Computed values

Calculations on rock salt barium monosulfide with DFT (PBE) yield an a of 6.445 Å, a crystallographic density D_x of 4.202 g/cm³, a mean distance to the closest neighbouring atom of 3.223 Å and a mean bond length at the Ba site for 6-fold coordination of 3.223 Å. When it is measured, a = 6.37 Å (face-centered cubic) and the density is 4.3 g/cm³ (cubic, 293 K).

Calculations on orthorhombic CrO3 (chromic anhydride) (space group Ama2) with PBE+D3(BJ) yield an a of 5.749 Å, a lattice parameter b of 8.478 Å and a lattice parameter c of 4.783 Å. Experimentally, it has a = 5.743, b = 8.557, c = 4.789 Å (diffraction, on the paper's own axes).

With DFT (PBE), we obtain for tetragonal Ag4HfS4 (space group I-42m) an a of 6.119 Å and a lattice parameter c of 11.37 Å.

Calculations on Cu_{Cd} in tetragonal BaCdAsF (space group P4/nmm) (substitution level 1/8) with DFT-LDA yield an a of 4.286 Å, a lattice parameter c of 9.307 Å, a mean dopant–neighbour distance over the 8 closest atoms of 2.782 Å and a lattice volume change on a per-atom basis of -1.482 %.

With DFT (PBE), we obtain for N_{O} in orthorhombic Li2PdO2 (space group Immm) (dopant: N, 10%) an a of 3.021 Å, a lattice parameter b of 3.809 Å, a lattice parameter c of 9.320 Å, a mean dopant–neighbour distance over the 6 closest atoms of 2.059 Å and a lattice volume change on a per-atom basis of 0.877 %.

With DFT (PBE), we obtain for a 2D sheet of Hf3S4Se2 an a of 3.694 Å, a lattice parameter b of 19.17 Å and a thickness excluding van der Waals radii of 3.299 Å.

Calculations on Co substituting for Fe in FePtNi (space group P3m1) (under -1% of biaxial strain in the (0001) plane, 25% Co) with DFT (PBE) yield an a of 2.647 Å, a lattice parameter c of 6.384 Å, a mean dopant–neighbour distance over the 12 closest atoms of 2.609 Å and a lattice volume change on a per-atom basis of -0.365 %.

With DFT (PBEsol), we obtain for Fe_{Al} (next to 4 Ir, 1 Ni and 3 Ru) in rhombohedral RuIr2NiAl4 (space group R-3m) (dopant: Fe, 6.25%) an a of 4.188 Å, a lattice parameter c of 20.44 Å, a mean dopant–neighbour distance over the 8 closest atoms of 2.567 Å and a lattice volume change on a per-atom basis of -0.127 %.

With DFT (PBEsol), we obtain for Sb_{Si} (site 1 of 2) in monoclinic SnGe3Si2N8 (space group Pm) (substitution level 1/4) an a of 7.974 Å, a lattice parameter b of 3.148 Å, a lattice parameter c of 8.207 Å, a mean dopant–neighbour distance over the 4 closest atoms of 2.072 Å and a lattice volume change on a per-atom basis of 4.882 %.

Calculations on monoclinic LuNbO4 (lutetium orthoniobate) (space group P2_1) with DFT (PBE) yield an a of 5.195 Å, a lattice parameter b of 5.191 Å, a lattice parameter c of 5.398 Å, a crystallographic density D_x of 7.666 g/cm³, a mean distance to the closest neighbouring atom of 2.020 Å and an angle β between the conventional lattice vectors a and c of 98.95 deg.

Calculations on Ge_{Al} (next to 2 Al, 4 Cu and 4 Ru) in tetragonal RuCuAl3 (space group I4mm) (substitution level 1/15) with DFT (PBE) yield an a of 3.185 Å, a lattice parameter c of 13.84 Å, a mean dopant–neighbour distance over the 10 closest atoms of 2.711 Å and a lattice volume change on a per-atom basis of 0.652 %.

With DFT (PBEsol), we obtain for As_{N} (next to 1 Al and 3 Ga) in orthorhombic GaAlN2 (space group Pmn2_1) (substitution level 1/16) an a of 3.193 Å, a lattice parameter b of 5.539 Å, a lattice parameter c of 5.178 Å, a mean dopant–neighbour distance over the 4 closest atoms of 2.271 Å and a lattice volume change on a per-atom basis of 4.931 %.

With r2SCAN meta-GGA, we obtain for In_{La} in monoclinic LaLuF6 (space group P2/m) (substitution level 1/4) an a of 4.391 Å, a lattice parameter b of 3.925 Å, a lattice parameter c of 7.091 Å, a mean dopant–neighbour distance over the 8 closest atoms of 2.306 Å and a lattice volume change on a per-atom basis of -3.200 %.

Calculations on P_{Se} in trigonal ZrTiS2Se2 (space group P-3m1) (dopant: P, 12.5%) with PBE+D3(BJ) yield an a of 3.551 Å, a lattice parameter c of 11.49 Å, a mean dopant–neighbour distance over the 3 closest atoms of 2.433 Å and a lattice volume change on a per-atom basis of -1.490 %.

Calculations on trigonal tellurium (space group P3_221) (biaxially strained by +1% in the (0001) plane) with PBE+D3(BJ) yield an a of 4.353 Å and a lattice parameter c of 5.930 Å. In the lab, unstrained Te (hexagonal, P3121) shows a = 4.457, c = 5.927 Å.

With PBE+D3(BJ), we obtain for Bi_{Se} (site 1 of 3) in trigonal Ga4Se3S (space group P3m1) (+2% biaxial strain in the (0001) plane, 1/12 doping) an a of 3.812 Å, a lattice parameter c of 15.69 Å, a mean dopant–neighbour distance over the 3 closest atoms of 2.699 Å and a lattice volume change on a per-atom basis of 0.906 %.